Calculated properties

theta-tantalum(III) nitride(11-20) surface [P-6m2, #187], film 8.9 angstroms in thickness; GGA-PBE; work function: 4.45 eV; vs expt.: TaN (phase not stated): work function = 4.3 eV (film, approximate, gate metal)
MnP-type platinum monosilicide(001) surface, film 11.8 angstroms in thickness; GGA-PBEsol; work function: 4.77 eV; vs expt.: PtSi (Pnma): work function = 4.97 eV
NbIr3, (111) film, about 9 Å thick; GGA-PBEsol; work function: 5.32 eV
tungsten iridium oxide (WIrO₄) [Cmmm, #65], (100) facet, film 6.6 angstroms in thickness; GGA-PBE; work function: 5.70 eV
TiS [P63/mmc], (10-10) surface, 8.5 Å film; GGA-PBE; work function: 3.89 eV
AgCuAl₂ intermetallic [Cm, #8], (010) facet, film 4.4 angstroms in thickness; GGA-PBE; work function: 4.24 eV
Pt2GeSi [Pmn21], (100) surface, 5.4 Å film; revPBE; work function: 4.63 eV
lanthanum cadmium silicide (La₂CdSi) [Amm2, #38], (010) facet, film 9.1 angstroms in thickness; DFT-LDA; work function: 3.04 eV
Au₃CuSn₄ intermetallic [C2/m, #12], (100) facet, film 5.4 angstroms in thickness; PBE+D3; work function: 4.55 eV
PdIn₂ intermetallic, slab model of the (010) surface, film thickness ca. 7 Å, Miller indices {100} in the underlying tetragonal lattice, Ga substitution at the outermost In positions; WC; work function: 4.38 eV
ordered W₀.₅Mo₀.₅N(10-10) surface [P-3m1, #164], film 7.3 angstroms in thickness; GGA-PBE; work function: 4.57 eV
magnesium manganese germanide (MgMnGe) [P4/nmm, #129], (100) facet, film 7.8 angstroms in thickness; RPBE; work function: 4.06 eV
titanium iridium silicide (TiIrSi₂) [Pmn2₁, #31], (100) facet, film 3.9 angstroms in thickness; GGA-PBE; work function: 4.67 eV
BiPd intermetallic [P6₃/mmc, #194], (11-20) facet, film 6.4 angstroms in thickness; GGA-PBEsol; work function: 4.42 eV
L10 CoPt(110) surface [P4/mmm, #123], film 5.6 angstroms in thickness; GGA-PBEsol; work function: 5.26 eV
VWCN [R3m], (11-20) surface, 4.5 Å film; r²SCAN+rVV10; work function: 4.66 eV
MoSi₃C₄(11-20) surface [P3m1, #156], film 4.7 angstroms in thickness; GGA-PBE; work function: 4.84 eV
TaCo₂Al intermetallic [P4/mmm, #123], (110) facet, film 5.9 angstroms in thickness; r²SCAN; work function: 4.53 eV
NiZnGa₄ intermetallic [C2/m, #12], (100) facet, film 6.7 angstroms in thickness; GGA-PBEsol; work function: 4.35 eV
fcc indium metal(110) surface, film 10.1 angstroms in thickness; BLYP; work function: 3.25 eV; vs expt.: In (I4/mmm): work function = 4.1 eV
Fe [Fm-3m], (001) surface, 15.4 Å film; GGA-PBEsol (remark: doubtful); work function: 5.06 eV; vs expt.: Fe (Im-3m): work function = 4.67 eV ((001) face)
CoRhAl₂ intermetallic [P4/mmm, #123], (110) facet, film 4.2 angstroms in thickness; r²SCAN+rVV10 (remark: doubtful); work function: 4.71 eV
Cu₂Al₃ intermetallic [P-3m1, #164], (0001) facet, film 5.0 angstroms in thickness; GGA-PBEsol; work function: 4.38 eV
rock-salt hafnium(IV) carbide(001) surface, film 9.3 angstroms in thickness; rVV10; work function: 4.20 eV; vs expt.: HfC (Fm-3m): work function = 3.3 eV (approximate value)